Calculated properties

- BeZnSeTe in Pmm2: r2SCAN a-axis lattice constant 3.979 Å, b 4.009 Å, c-axis lattice parameter 5.685 Å, density 5.145 g/cc, average nearest-neighbour interatomic distance 2.386 Å, shortest Zn–X distance (X in the first shell) 2.464 Å
- HfGeSe in P4/nmm: PBEsol a-axis lattice constant 3.673 Å, c-axis lattice parameter 8.125 Å, density 10.00 g/cc, average nearest-neighbour interatomic distance 2.712 Å; vs measured: a = 3.69, c = 8.2 Å (diffraction), density 9.8 g/cm³ (tetragonal, X-ray density from lattice parameters)
- CdS in P42/mnm: r2SCAN a-axis lattice constant 7.129 Å, c-axis lattice parameter 4.197 Å, density 4.500 g/cc, average nearest-neighbour interatomic distance 2.516 Å, shortest S–X distance (X in the first shell) 2.516 Å, maximum first-shell S–neighbour separation r_max 2.584 Å; vs measured: CdS (greenockite, P63mc): density 4.9 g/cm³ (298 K, specific gravity)
- Ta3W2V in P4/mmm: r2SCAN a-axis lattice constant 3.214 Å, c-axis lattice parameter 9.565 Å, density 16.16 g/cc, average nearest-neighbour interatomic distance 2.770 Å